Computed values

According to HSE06, Sn3Ge in I-42d (on the lattice of Sn3Pb) has a density of states within about 0.2 eV of the Fermi level of 0.486 states/eV per atom.
According to PBEsol, Zr$_5$Mn$_4$Ru in P4/mmm (in the unit cell of Nb$_5$Mn$_4$Ru) has a mean distance to the nearest neighbour of 2.631 Å and a mean distance from the Zr site to its first shell of neighbours of 2.740 Å.
According to PET-MAD-S 1.6 (machine-learned potential), Na$_2$AuGaF$_6$ in C2/m (remark: without LO-TO splitting) has a highest zone-center phonon of 564 cm⁻¹.
According to PET-MAD-S 1.6 (machine-learned potential), Ge$_5$S$_2$Se$_3$ in I4/mmm (remark: without LO-TO splitting) has a highest zone-center phonon of 213 cm⁻¹.
At the TASK level, gallium monosulfide in Pnnm shows an electron effective mass of 0.46 electron masses.
According to B3LYP, PbMnZnF$_6$ in P312 has a computed band gap of 4.61 eV.
At the PET-OMat-S (machine-learned potential) level, RuNb$_3$ in P2$_1$/m shows a volume of 17.2 Å³ per atom.
At the PET-OMat-S (machine-learned potential) level, TiTa$_3$Co$_7$Cu in P3m1 shows a bulk modulus of 199 GPa.
At the PBEsol level, TiNi$_5$Cu$_2$ in I4/mmm (+0.8% (001) biaxial strain) shows a volume of 11.1 Å³ per atom.
According to PBEsol, In2GaAs3 in C2/m (-1% biaxial strain in the (001) plane) has a volume of 21.5 Å³ per atom.
According to r²SCAN, AlInGa2PSb3 in P1 (P1 order with 50% unlike pairs) has a computed band gap of 0.00 eV.
According to PET-OMat-S (machine-learned potential), V$_2$Mn$_4$GeSi in P4/mmm has an elastic constant C44 of 85.84 GPa, a Poisson's ratio (Hill average) of 0.287, a longitudinal speed of sound in a polycrystal of 6.543 km/s, a transverse speed of sound in a polycrystal of 3.573 km/s and an elastic Debye temperature of 521.0 K.
At the PBEsol level, TaCo$_3$ in I4/mmm shows a density of states within about 0.2 eV of the Fermi level of 1.250 states/eV per atom and an energy relative to the R-3m structure of 56.45 meV/atom.
In the lab, C14H18Br2N2Pd (P-1) at ambient pressure shows a volume of 10.39 Å³/atom (100 K, diffraction). According to r2SCAN+D3(BJ), C14H18Br2N2Pd in P-1 (at 6 GPa) has a volume of 8.0 Å³ per atom.
At the r²SCAN level, MgAl$_2$HfO$_6$ in R3 shows a volume of 9.7 Å³ per atom.
According to PBEsol, Rb$_2$AgCrI$_6$ in P-3m1 (↑↓↑↓ spin stacking of (10-11) planes) has a volume of 37.8 Å³ per atom.